First-principles data

BeZn₃SeTe₂S (Pmm2, orthorhombic)
functional: r²SCAN+D3(BJ)
volume: 23 Å³/atom

CoAgTe₄ (P2/m, monoclinic)
functional: r²SCAN
volume: 26 Å³/atom

SiS₂ (P6₃22, hexagonal)
functional: PBEsol
volume: 28 Å³/atom
measured: SiS2 (I-42d): volume 21.34 Å³/atom (diffraction)

Ga₂AlBAs₄ (I4̄2m, tetragonal)
functional: PET-OMAD-S (machine-learned potential)
remark: without LO-TO splitting
top optical phonon: 569 cm-1

CdHg2Zn3Se6 (Pmm2)
functional: r²SCAN
lattice constant a: 4.155 Å
lattice constant b: 4.158 Å
lattice constant c: 17.95 Å
density: 6.338 g/cm³
mean distance to the nearest neighbour: 2.530 Å

Ag₄RhNi (I422, tetragonal)
functional: PBEsol+SOC
density of states within about 0.2 eV of the Fermi level: 0.662 states/eV per atom
largest spin moment on one atom: 0.591 μB
largest orbital moment on one atom, in size: 0.047 μB

La2HfZrN2O4 (C2)
functional: r²SCAN
static permittivity: 45

CuInSn (P6₃mc, hexagonal)
functional: PET-OMat-S (machine-learned potential)
energy of formation: 0.1 eV/atom